DFT results

Bi1 Ge2 S5 Sb1 [#8] was studied in r2SCAN meta-GGA, where its directionally averaged hole effective mass (harmonic mean) equals 0.461 mₑ. Within MACE-MPA-0 (machine-learned potential), C4 Ta5 Ti3 [#8] is found to have a volume of 13.6 Å^3/atom. Ag2 Cl6 Cs1 Y1 [#148] was studied in HSE06 hybrid DFT, where its calculated energy band gap equals 4.68 eV. Within DFT (PBEsol), Mg1 Nb1 Pt2 [#123] is found to have a bulk resistivity × MFP, directional mean of 12.59 10⁻¹⁶ Ω m², a ρ0λ within the basal plane of 12.66 10⁻¹⁶ Ω m², a ρ0λ along c of 12.45 10⁻¹⁶ Ω m², a νH of 0.268, a longitudinal acoustic velocity (polycrystalline average) of 4.760 km/s and an aggregate shear-wave velocity VS of 2.678 km/s. K1 O2 Rb1 Zn1 [#107] was studied in r2SCAN meta-GGA, where its directionally averaged hole effective mass (harmonic mean) equals 2.301 mₑ. Within SevenNet-0 (machine-learned potential), Cd4 Mg2 Se5 Te1 [#156] (at a pressure of 0.5 GPa) (remark: without LO-TO splitting) is found to have a maximum zone-center phonon frequency (no LO-TO splitting) of 259 1/cm. Within HSE12s, CaLa3 [P-6m2] is found to have a density of states within about 0.2 eV of the Fermi energy of 1.526 states/eV per atom. Within DFT-LDA, ordered Cd0.2Mg0.8O [#119] (under +6.75% shear between [001] and [100]) is found to have a strain-induced change in total energy of 10.41 meV atom⁻¹ and a shearing stress (τ) of 3.997 GPa. MnAl5 [P-62m] (+1.5% biaxial strain in the (0001) plane, other dimensions held) was studied in WC, where its calculated energy band gap equals 0.00 eV. Within DFT-LDA, herzenbergite (tin monosulfide) (-1% (100) biaxial strain) is found to have a volume of 22.7 Å^3/atom. As measured, unstrained SnS (Pnma) has a volume of 24.31 Å³/atom (diffraction). Within HSE06+D3, Br2 F1 Y1 [#194] is found to have a frequency of the lowest Γ-point optical mode (negative values denote imaginary frequencies) of 13.21 1/cm. Within DFT (PBEsol), Cs4 Li2 Na2 Se3 Te1 [#42] (at a pressure of 6 GPa) is found to have a volume of 26.4 Å^3/atom. Ga2 Mg1 S1 Se2 Te1 [#1] was studied in DD-r²SCANH+SOC, where its calculated energy band gap equals 3.13 eV. Within GW (G0W0 from HSE06), calcium orthostannate [#55] is found to have a calculated energy band gap of 5.25 eV. When Ca2SnO4 (Pbam) is measured, the band gap is 5.05 eV. C1 Ga1 Zr2 [#166] was studied in DFT (PBEsol) (remark: without LO-TO splitting), where its maximum zone-center phonon frequency (no LO-TO splitting) equals 575 1/cm. O6 Sr1 Te2 [#146] was studied in r²SCAN+D3(BJ), where its ΔHf equals -1.58 eV per atom. Within PBE0+SOC, Pb6 S1 Se3 Te2 [#12] is found to have a calculated energy band gap of 0.78 eV. Within DFT (PBEsol), Pt1 Ti1 Zr1 [#74] is found to have a bulk modulus K of 176 GPa. Within GFN1-xTB (tight binding), Ge3 Si11 [#160] is found to have a volume of 22.4 Å^3/atom. Within r2SCAN meta-GGA, Mg1 Na2 Se4 Si1 [#121] is found to have a calculated energy band gap of 2.83 eV. Cr1 Fe1 Pt2 [#119] was studied in HSE06 hybrid DFT, where its volume equals 14.6 Å^3/atom. orthorhombic VIr (-1.5% uniaxial strain parallel to [100]) was studied in HSEsol, where its density of states within about 0.2 eV of the Fermi energy equals 0.149 states/eV per atom, its strain-induced change in total energy equals 4.407 meV atom⁻¹ and its uniaxial tensile stress (negative in compression) equals -7.279 GPa. C2 K1 O2 [#12] (using the RbC2O2 cell parameters) was studied in HSE06 hybrid DFT, where its calculated direct band gap equals 4.386 eV. Within PBEsol+DMFT, Cr1 F6 Ge1 [#148] is found to have a calculated energy band gap of 1.85 eV. Within HSE06 hybrid DFT, FeWB4 [Immm] (remark: doubtful; without LO-TO splitting) is found to have a maximum zone-center phonon frequency (no LO-TO splitting) of 969 1/cm. In1 Na1 O4 Sn1 [#82] was studied in DFT (PBEsol), where its conduction-band effective mass equals 0.38 mₑ. Within PET-OMat-S (machine-learned potential), Au2 In1 Pd1 [#139] is found to have a bulk modulus K of 119 GPa. Within r2SCAN meta-GGA, CaPdAg [Imma] is found to have a density of 6.991 g cm⁻³, an average nearest-neighbor distance ⟨dNN⟩ of 2.913 angstrom, a length of lattice vector a of 5.471 angstrom, a unit cell dimension b of 5.657 angstrom, a length of lattice vector c of 7.808 angstrom and a ⟨dNN⟩ (Ag site, 6-fold coordination) of 2.760 angstrom. Within r²SCAN-L, Ge1 P2 Pb1 [#122] is found to have a ΔHf of 0.06 eV per atom. Within r²SCAN+D3(BJ), Hf1 Pt4 Se9 Te1 [#156] (+0.8% (0001) biaxial strain) is found to have a length of lattice vector a of 3.776 angstrom, a length of lattice vector c of 27.17 angstrom, a density of 8.896 g cm⁻³, an average nearest-neighbor distance ⟨dNN⟩ of 2.563 angstrom, a minimum first-shell coordination distance d_min of Te of 2.868 angstrom and a longest Te bond length in the first coordination shell of 2.868 angstrom. vanadium(II) chloride [#12] (under +4.5% shear between [010] and [001]) was studied in DFT-LDA, where its largest atomic spin magnetic moment equals 2.353 μ_B, its max. Γ phonon freq. (computed cell) equals 351.3 1/cm, its strain-induced change in total energy equals 1.476 meV atom⁻¹ and its shearing stress (τ) equals 0.565 GPa. iron disilicide [#123] was studied in rev-vdW-DF2 (remark: without LO-TO splitting), where its maximum zone-center phonon frequency (no LO-TO splitting) equals 542 1/cm.